Within LDA, Ni6Si2Ge [#174] (under 15 GPa) is found to have a calculated band gap of 0.00 eV.
An isolated sheet of MoSSe was studied in PBEsol, where its mean in-plane Young's modulus of the sheet equals 119.2 N/m.
Within MACE-MPA-0 (machine-learned potential), MgGeZn4O6 [#156] (remark: without LO-TO splitting) is found to have a highest zone-center phonon of 552 cm⁻¹.
Within LDA, SbNbC2 [P63mc] (remark: doubtful: it relaxed to a cell whose proportions differ from the given one's by over 8%) is found to have a formation energy of 0.80 eV per atom.
Mg2PbPBr3 [#123] was studied in LAK, where its density of states within about 0.2 eV of the Fermi level equals 0.073 states/eV per atom.
NiAl5 [C2/m] was studied in LDA (VWN), where its density of states within about 0.2 eV of the Fermi level equals 0.384 states/eV per atom.
YOs2Si2 [I4/mmm] was studied in PBE, where its volume equals 16.9 Å³ per atom.
HfVO4 [P-4m2] was studied in SevenNet-l3i5 (machine-learned potential), where its lowest optical phonon at the zone centre (negative if imaginary) equals -61.87 cm⁻¹.
WMoGe2Si2 [Cm] (+1.2% biaxial strain in the (010) plane) was studied in r²SCAN, where its calculated band gap equals 0.00 eV.
Na2ReSe4 [#189] was studied in MACE-MPA-0 (machine-learned potential) (remark: doubtful: it relaxed to a cell whose proportions differ from the given one's by over 8%; without LO-TO splitting), where its highest zone-center phonon equals 213 cm⁻¹.
Within PET-MAD-S 1.6+D3(BJ) (machine-learned potential), marcasite-type RuP2 [Pnnm] is found to have a volume of 14.3 Å³ per atom. In the lab, it shows a volume of 14.42 Å³/atom (diffraction).
La2YAlO6 [#123] was studied in AM05, where its calculated smallest direct gap equals 1.786 eV.
Within LDA, GeSi9 [I-4m2] is found to have a volume of 20.2 Å³ per atom.
EuSrO2 [P4/mmm] was studied in HSE06, where its largest spin moment on one atom equals 6.778 μB.
Au2Pb [#227] (+2.4% (110) biaxial strain) was studied in r²SCAN (remark: doubtful), where its energy relative to the unstrained cell equals 7.950 meV/atom.
Fe3Co2 [#139] was studied in MEAM (force field), where its volume equals 11.7 Å³ per atom.
Sr2HgB2O6 [#166] (-1% (0001) biaxial strain) was studied in HSE06@PBE, where its calculated band gap equals 3.13 eV.
HfVSi2 [#65] was studied in PET-OMat-S (machine-learned potential) (remark: without LO-TO splitting), where its highest zone-center phonon equals 373 cm⁻¹.
Within PBEsol, ordered Pb3SnSe1.5Te2.5 [#38] (+1% (001) biaxial strain) is found to have an energy relative to the unstrained cell of 2.488 meV/atom and a mean in-plane stress, positive in tension of 1.278 GPa.
Within HSE06, an isolated sheet of Sn2BiNbO6 (in-plane εxx = εyy = +1.6%) is found to have an electron affinity of 2.40 eV.
Within r²SCAN, an isolated sheet of PtSe2 (in-plane εxx = εyy = +1%) is found to have an electron affinity of 4.52 eV.
HfNbTi2O8 [#89] was studied in LDA, where its largest spin moment on one atom equals 0.347 μB.
Within r²SCAN, Cd4HfSnO8 [#10] (under 2.5 GPa) is found to have a longest distance from Cd to its first shell of neighbours of 2.543 Å and a change in volume of -1.561 %.
AlBN2 [#25] was studied in r2SCAN+D3(BJ) (remark: doubtful), where its hole mass (harmonic mean over directions) equals 1.098 m_e.